Calculated properties

[HSE06] Rb₂Mo₃O₁₀ in C2/c: computed smallest direct gap = 4.97 eV
[HSE06] Ba₃Zr₂O₇ in I4/mmm: computed smallest direct gap = 4.85 eV, computed band gap with SOC = 4.68 eV
[HSE06] CoAs2O6 in P-31m: computed smallest direct gap = 4.29 eV, ρ_calc = 5.68 g/cm³, formation energy ΔE_cp relative to the most competing phases = -47 meV per atom
[HSE06] Tl₄SeI₂ in Cmce: computed smallest direct gap = 1.27 eV
[r2SCAN] BiNi2ScO6 in R3: computed smallest direct gap = 0.85 eV, computed band gap with SOC = 0.75 eV
[HSE06] bixbyite-type Fe₂O₃: computed smallest direct gap = 3.10 eV, ρ_calc = 5.13 g/cm³, formation energy ΔE_cp relative to the most competing phases = 39 meV per atom; vs measured: Fe2O3 (corundum, R-3c): smallest direct gap = 2.58 eV (photoelectrochemical spectral response); Fe2O3 (hematite, R-3c): density = 5200 kg/m³ (293 K)
[HSE06] Tl₂BiSbTe₄ in P2/m: computed smallest direct gap = 0.46 eV
[HSE06] SiN₂ in Pa3̄: computed smallest direct gap = 7.34 eV
[HSE06] AgCd₂AlTe₄ in I4̄2m: computed smallest direct gap = 1.77 eV
[HSE06] MgHgSe₂ in I4̄2d: computed smallest direct gap = 1.69 eV, computed band gap with SOC = 1.58 eV
[HSE06] Ag₃PO₄ in P3̄m1: computed smallest direct gap = 2.16 eV, computed band gap with SOC = 1.40 eV
[HSE06] Si₂Se in Imma: computed smallest direct gap = 0.86 eV
[HSE06] MgGa₂SnN₄ in Pmn2₁: computed smallest direct gap = 2.57 eV
[r2SCANh] Ti₂VO₄ in C2/m: computed smallest direct gap = 1.62 eV, ρ_calc = 4.56 g/cm³, formation energy ΔE_cp relative to the most competing phases = 28 meV per atom
[HSE06] K2NiF4-type K₂MgF₄: computed smallest direct gap = 8.99 eV
[HSE06] SrAuO₂ in C2/m: computed smallest direct gap = 3.14 eV, ρ_calc = 8.29 g/cm³
[HSE06] In₂AsP in P4̄m2: computed smallest direct gap = 0.83 eV, ρ_calc = 5.15 g/cm³, formation energy ΔE_cp relative to the most competing phases = 7 meV per atom
[HSE06] CdZn₄Se₄S in Imm2: computed smallest direct gap = 2.30 eV
[r2SCAN+D4] P₄O₆S₄ in I4̄c2: computed smallest direct gap = 4.50 eV
[HSE06] Fe9O10 in P-1: computed smallest direct gap = 1.82 eV, ρ_calc = 5.62 g/cm³, formation energy ΔE_cp relative to the most competing phases = 40 meV per atom
[HSE06] wolframite-type MgWO₄: computed smallest direct gap = 4.94 eV; vs measured: band gap = 4.95 eV (77 K, excitation threshold of thermally stimulated luminescence)
[HSE06] MgAl₂Se₂S₂ in R3̄m: computed smallest direct gap = 3.29 eV, computed band gap with SOC = 3.25 eV
[HSE06] chalcopyrite BeSnAs₂: computed smallest direct gap = 1.51 eV
[HSE06] Pb4Ti2Sb2O13 in Imm2: computed smallest direct gap = 3.21 eV